HfZrNiS4 in Cm by HSE06 → calculated minimum direct energy gap 0.870 eV
Be2Zn3CdSeS3Te2 in P1 by r2SCAN → effective mass of electrons 0.20 m_0
Pt5S3Se5Te2 in P3m1, at p = 8 GPa by rVV10 → lowest zone-center optical phonon frequency (negative if imaginary) 31.97 cm⁻¹
ZrMo2SiC4 in P3m1 by PBEsol+DMFT → max. long-lived d moment (PM state) 0.123 μ_B, largest unscreened (instantaneous) d-shell local moment 1.717 μ_B, QP mass enhancement 1.050
TlGaSSe in C2/m, -3% strain applied along the [100] axis by SCAN+rVV10 → average volume per atom 25.4 Å³ per atom
CsI3 in R-3m by TM → calculated electronic band gap 1.73 eV [observed: CsI3 (Pnma): band gap = 1.79 eV (single crystal)]
Ac4N2Se2O in Cm by PBEsol → elastic-constant Debye temperature TD 189.6 K
Ba3In4O9 in R-3 by r2SCAN (remark: doubtful) → reciprocal of the direction-averaged inverse hole effective mass 1.318 m_0
CaMg2Al6C6 in P-31m by PBEsol → one-third of the trace of the high-frequency dielectric tensor 8.496, directionally averaged lattice thermal conductivity κL at 300 K 13.04 W/(m K), in-plane (⊥ c) lattice thermal conductivity at 300 K 14.87 W/(m K), lattice thermal conductivity in the c direction at 300 K 9.366 W/(m K), average lattice thermal conductivity of the isotopically pure crystal at 300 K 13.23 W/(m K), n_avg (long-wavelength limit, mean over directions) 2.915
MgCd2Cl6 in C2/m by rVV10 (remark: without LO-TO splitting) → highest Γ-point phonon frequency 285 cm⁻¹
LuSeCl in F-43m by PBEsol (remark: without LO-TO splitting) → highest Γ-point phonon frequency 187 cm⁻¹
ZnGeO3 in Amm2 by HSE06 → calculated electronic band gap 3.37 eV
low-temperature orthorhombic La2CuO4 by PBEsol → lattice constant a 5.258 Å, b 13.02 Å, c-axis lattice parameter 5.455 Å, D_calc 7.209 g/cm³, mean nearest-neighbour distance 2.137 Å [observed: a = 5.372, b = 13.188, c = 5.42 Å (powder X-ray diffraction, on the paper's own axes), density = 7.03 g/cm³ (single crystal, annealed in N2)]
InGaSb2 in Cm by MACE-MPA-0 (machine-learned potential) → formation energy from the elements -0.14 eV atom⁻¹
MgInNO in Pmc21 by PBEsol → formation energy from the elements -1.19 eV atom⁻¹
Al4P2AsSb in Amm2, (001) in-plane biaxial strain of -1.5% by PBEsol (remark: without LO-TO splitting) → highest Γ-point phonon frequency 422 cm⁻¹